Cs$_{5}$AgBr$_{4}$ (space group I4/mmm, tetragonal) | DFT-HSE06 | calculated band gap E$_{g}$ 1.93 eV
FrCuNpSe$_{3}$ (space group Cmcm, orthorhombic) | r2SCAN+rVV10 | energy above the ground-state hull 0.0 meV per atom | D$_{calc}$ 7.13 g cm⁻³ | formation enthalpy with spin-orbit coupling -1.358 eV atom⁻¹
Ba$_{6}$Co$_{6}$O$_{16}$F (space group Cm, monoclinic) | r2SCAN+U | ΔE$_{f}$ -2.07 eV atom⁻¹
Ta$_{3}$GeC (space group Cmcm, orthorhombic) | DFT-r2SCAN | D(E$_{F}$) with spin-orbit interaction 0.39 per eV per atom
CoRu$_{2}$Ir$_{9}$ (space group P4/mmm, tetragonal) | DFT-r2SCAN | ΔE$_{f}$ -0.03 eV atom⁻¹
magnesium sulphide (space group Pmmn, orthorhombic) | r2SCAN shifted to the HSE06 gap | refractive index at 589 nm for light polarized along a 1.97 | refractive index n$_{b}$ at 589 nm 2.00 | n$_{c}$(589 nm) 1.95 [measured: MgS (B1, Fm-3m): refractive index = 2.271 (at 589 nm); MgS (Fm-3m): refractive index = 2.271 (at 589 nm, 298 K)]
Ti6P2N (space group C2/m) | DFT-r2SCAN | elastic stiffness constant C$_{46}$ 14.0 GPa
LiGdCu$_{2}$F$_{8}$ (space group I222, orthorhombic) | DFT-r2SCAN | ΔE$_{f}$ -2.90 eV atom⁻¹
Pr$_{14}$C$_{14}$Cl$_{9}$ (space group Pc, monoclinic) | DFT-r2SCAN | number of 5d electrons per praseodymium atom in filled states 1.9 | occupied Pr 5d band center relative to the Fermi level -3.42 eV | number of 2p electrons per carbon atom in filled states 3.0 | occupied C 2p band center relative to the Fermi level -4.53 eV | number of 3p electrons per chlorine atom in filled states 5.4 | occupied Cl 3p band center relative to the Fermi level -6.01 eV
CeHCl$_{5}$ (space group C2/c, monoclinic) | DFT-HSE06 | calculated band gap E$_{g}$ 2.91 eV
AlH7B2P2O13 (space group C2/c) | DFT-r2SCAN | number of 3p electrons per phosphorus atom in filled states 1.1 | centre of gravity of the occupied P 3p states with respect to the top of the valence band -5.40 eV | number of 2p electrons per oxygen atom in filled states 5.0 | centre of gravity of the occupied O 2p states with respect to the top of the valence band -3.27 eV
Ca$_{3}$Zn$_{2}$Ga$_{4}$ (space group C2/m, monoclinic) | DFT-r2SCAN | bulk resistivity times mean free path along the axis where the product is largest 27.9 ×10⁻¹⁶ Ω m²
Sr$_{8}$Ga$_{2}$Ge (space group C2/m, monoclinic) | DFT-r2SCAN | V/N 37.9 Å³/atom
HfTaPd6 (space group P63/mmc) | DFT-r2SCAN | real permittivity ε′ at 633 nm 27 | imaginary part of the dielectric function at 633 nm 32
Mg3(AsO4)2 (space group I-4) | r2SCAN + SOC | energy separation of the spin-split valence bands 0.00 meV | spin splitting of the conduction band 0.00 meV
Sr2YPd4Sb3 (space group P-4m2) | DFT-r2SCAN | number of 4d electrons per yttrium atom in filled states 2.1 | occupied Y 4d band center relative to the Fermi level -2.69 eV | number of 4d electrons per palladium atom in filled states 9.4 | occupied Pd 4d band center relative to the Fermi level -3.24 eV | number of 5s electrons per antimony atom in filled states 1.6 | occupied Sb 5s band center relative to the Fermi level -9.88 eV
CuAl$_{3}$As$_{2}$Se$_{2}$ (space group P$\bar{4}$m2, tetragonal) | DFT-r2SCAN | energy above the ground-state hull 10 meV per atom | cohesive energy (E$_{coh}$) 3.86 eV atom⁻¹ | D$_{calc}$ 4.22 g cm⁻³
stibiotantalite (TaSbO$_{4}$) | DFT-r2SCAN | calculated minimum direct band gap with spin-orbit coupling 3.43 eV [measured: band gap = 3.7 eV (powder, diffuse reflectance)]
Fe$_{4}$Rh$_{2}$Pd$_{2}$Pt (space group C2/m, monoclinic) | DFT-r2SCAN | Rh local moment 0.87 μB | Pd local moment 0.35 μB | Pt local moment 0.42 μB
Sc$_{3}$Pd$_{12}$Ga (space group P4/mmm, tetragonal) | DFT-r2SCAN | number of 3d electrons per scandium atom in filled states 1.7 | occupied Sc 3d band center relative to the Fermi level -2.57 eV | number of 4d electrons per palladium atom in filled states 9.3 | occupied Pd 4d band center relative to the Fermi level -2.73 eV | number of 4s electrons per gallium atom in filled states 1.3 | occupied Ga 4s band center relative to the Fermi level -6.13 eV
ZnTe$_{2}$O$_{5}$ (space group Pbcn, orthorhombic) | r2SCAN shifted to the HSE06 gap | refractive index at 589 nm for light polarized along a 2.17 | refractive index n$_{b}$ at 589 nm 2.21 | n$_{c}$(589 nm) 2.24
Cu$_{2}$Mn$_{3}$Ti(PO$_{4}$)$_{6}$ (space group P1, triclinic) | r2SCAN+U | magnetic polarization J 0.14 T
LiCoP$_{2}$O$_{7}$ (space group P2$_{1}$, monoclinic) | r2SCAN+U shifted to the HSE06 gap | E$_{onset}$ (direct absorption, α = 1/μm) 2.90 eV | calculated E$_{onset}$ − E$_{g}$ 0.00 eV | E$_{onset}$ (direct absorption, α = 10/μm) 2.92 eV | coefficient of direct absorption for 589 nm light 0.00 per μm | ideal solar cell efficiency η (thickness L = 0.5 μm, direct absorption) 5.8 %
ZnMn$_{3}$(P$_{2}$O$_{7}$)$_{2}$ (space group P2$_{1}$/c, monoclinic) | r2SCAN+U | number of 3d electrons per zinc atom in filled states 10 | centre of gravity of the occupied Zn 3d states with respect to the top of the valence band -5.68 eV | number of 3d electrons per manganese atom in filled states 5.2 | centre of gravity of the occupied Mn 3d states with respect to the top of the valence band -2.17 eV | number of 3p electrons per phosphorus atom in filled states 1.1 | centre of gravity of the occupied P 3p states with respect to the top of the valence band -6.55 eV